Simulation summary

TiSn3Se8 [P2/m, monoclinic], +2.25% biaxial strain in the (100) plane, other dimensions held | vdW-DF2 (remark: doubtful: it relaxed to a cell whose proportions differ from the given one's by over 8%) | computed electronic band gap: 0.00 eV
SnSe2, two-dimensional crystal, -1.2% biaxial strain in its plane | HSE06@PBE | computed electronic band gap: 1.35 eV
Ga3PAs2 [Imm2, orthorhombic] | r²SCAN0 | computed electronic band gap: 2.75 eV
ordered InAl0.5Ga0.5O3 [Cm, monoclinic], +1.5% biaxial strain in the (001) plane | PBEsol | computed electronic band gap: 1.80 eV
Ge-III | PBE | computed electronic band gap: 0.28 eV
PbCdF4 [P4/mmm, tetragonal] | PBE0 | computed electronic band gap: 5.26 eV
ordered InSe0.5S0.5 [P-6m2, hexagonal], -0.8% biaxial strain in the (0001) plane | LDA | computed electronic band gap: 0.47 eV
WVSe4 [P-6m2] | PBE+D3(BJ) | computed electronic band gap: 0.00 eV
ordered InTe0.5Se0.25S0.25, two-dimensional crystal, +1.5% uniaxial strain along a shortest lattice vector | HSE06@PBE | computed electronic band gap: 1.53 eV
InScZnO4 [R3m], +2% uniaxial strain along [11-20], other dimensions held | PBEsol | computed electronic band gap: 1.71 eV
baddeleyite-type HfO2 | HSE06@PBE | computed electronic band gap: 5.83 eV; vs measured: band gap = 5.8 eV (monoclinic)
ordered AlAs0.8Sb0.2 [I-4m2, tetragonal], +1% biaxial strain in the (001) plane, other dimensions held | HSEsol | computed electronic band gap: 1.79 eV
SnSi3 [P-4m2], +1.5% biaxial strain in the (001) plane | PBE0 | computed electronic band gap: 1.70 eV
PbZnSSe [P3m1, trigonal] | PBEsol | computed electronic band gap: 0.61 eV
W4S7Se [P3m1], +1% biaxial strain in the (0001) plane, other dimensions held | HSE06@PBE | computed electronic band gap: 1.21 eV
brownmillerite Ba2In2O5 | HSE06 | computed electronic band gap: 2.19 eV; vs measured: optical gap = 2.94 eV (at an unstated temperature, by diffuse reflectance spectroscopy, on a polycrystal)